* Zr4Cr2C3N3 (P4mm), spin-polarized, FM: LDA (remark: doubtful: the run may have ended in a false, metastable or unconverged electronic or spin state) magnetic moment per atom 0.0 μ_B/atom
* Fe3Rh (R-3m): r2SCAN magnetic moment per atom 2.3 μ_B/atom [experiment: Fe0.75Rh0.25 (alloy): saturation moment per atom = 2.39 μB (0 K)]
* ordered MnS0.5Se0.5 (P4mm), biaxially strained by +0.5% in the (001) plane: rVV10 magnetic moment per atom 0.0 μ_B/atom
* CuVOF4 (P21/c): PBE+U magnetic moment per atom 0.0 μ_B/atom
* BaMnO3 (P63mc), biaxially strained by +0.75% in the (0001) plane: WC magnetic moment per atom 0.6 μ_B/atom
* Hf3V2Se6Te4 (P3m1): PBE+D3(BJ) magnetic moment per atom 0.1 μ_B/atom
* FeSb2 (Pnnm): PBE magnetic moment per atom 0.3 μ_B/atom
* BaSr2Mn3O9 (P63/mmc): r2SCAN magnetic moment per atom 0.0 μ_B/atom
* EuIn2Si2 (P4mm), +2.4% [001] uniaxial strain, lateral dimensions fixed: PBEsol magnetic moment per atom 1.4 μ_B/atom
* PtNiCu3 (R3m), biaxially strained by +3% in the (0001) plane: r2SCAN magnetic moment per atom 0.2 μ_B/atom
* Li2NiV2O7 (P21): r2SCAN magnetic moment per atom 0.2 μ_B/atom
* Rb3PdMnO4 (Cmcm): r2SCAN magnetic moment per atom 0.0 μ_B/atom
* CoCu2Al (Cmmm): vdW-DF-cx magnetic moment per atom 0.3 μ_B/atom
* Pb2BiVO6 (P4/mmm): PBEsol (remark: not the ground state) magnetic moment per atom 0.1 μ_B/atom
* Mn (Im-3m): LDA (remark: not the ground state) magnetic moment per atom 0.7 μ_B/atom
* TlVSi2O6 (C2/c): r2SCAN magnetic moment per atom 0.2 μ_B/atom
* Co3Rh (P-6m2): WC magnetic moment per atom 1.4 μ_B/atom
* MnFeCo (I4mm), uniaxial [110] strain of -1%: vdW-DF-cx (remark: doubtful) magnetic moment per atom 0.3 μ_B/atom
* Ni3Fe (Pmmn): r2SCAN magnetic moment per atom 1.3 μ_B/atom [experiment: Fe0.25Ni0.75 (Pm-3m): saturation moment per atom = 1.22 μB (single crystal, 300 K, atomically ordered, volume magnetization)]
* hexagonal Gd2O3 (P-3m1), +0.8% uniaxial strain along [0001]: LDA magnetic moment per atom 2.8 μ_B/atom
* LiRhF6 (R-3): RPBE magnetic moment per atom 0.2 μ_B/atom
* TiOF (R-3m): PBEsol magnetic moment per atom 0.3 μ_B/atom
* MoReTe4 (P-6m2), under 2 GPa pressure: LDA magnetic moment per atom 0.0 μ_B/atom
* Re4Se5Te3 (P3m1), on the lattice of W4Se5Te3: PBE+D3(BJ) (remark: doubtful) magnetic moment per atom 0.1 μ_B/atom
* B2 FeCo (Pm-3m): SCAN magnetic moment per atom 2.4 μ_B/atom [experiment: saturation moment per atom = 2.42 μB (ordered alloy)]
* Li2FeTe2 (P-4m2): HSEsol (remark: not the ground state) magnetic moment per atom 0.8 μ_B/atom
* FeCoPtNi (Pmmm): PBE magnetic moment per atom 1.4 μ_B/atom [experiment: FeCoPtNi (alloy, Fm-3m): saturation moment per atom = 1.452 μB (50 K, isothermal magnetization)]
* CsCl-type NiMn, under 10 GPa pressure: PBE magnetic moment per atom 2.1 μ_B/atom
* CrMnV2O7 (C2): HSE06 magnetic moment per atom 0.8 μ_B/atom
* Li2SrV2O7 (Cmcm): r2SCAN magnetic moment per atom 0.0 μ_B/atom
* GdLaBr6, 2D slab, at the lattice parameters of GdYBr6: PBE magnetic moment per atom 0.9 μ_B/atom
* Fe2RuPd2Ni3 (Pmm2): PBE magnetic moment per atom 1.2 μ_B/atom